DFT results

compound	symmetry	case	measured	theory	remark	highest Γ-point phonon frequency [cm-1]
rhombohedral S	-	at 0.5 GPa	S (R-3) at ambient pressure: highest zone-centre phonon 471 cm⁻¹ (183 K, Raman)	PET-OMAD-S+D3(BJ) (machine-learned potential)	without LO-TO splitting	445
Sr2SeI2	R-3m	-	-	rVV10	without LO-TO splitting	162
PuSi	Pm-3m	-	-	HISS	doubtful; without LO-TO splitting	210
bromoform (CHBr3)	P63	-	-	r2SCAN+D3(BJ)	without LO-TO splitting	3157
Co2Pd2Cu3	Imm2	-	-	EAM (force field)	without LO-TO splitting	258
AlBN2	R3m	lattice fixed to that of GaBN2	-	PBEsol	without LO-TO splitting	972
V4Ni	Fmmm	-	-	SevenNet-0 (machine-learned potential)	without LO-TO splitting	202
NbNi3	R-3m	-	-	SevenNet-0 (machine-learned potential)	without LO-TO splitting	253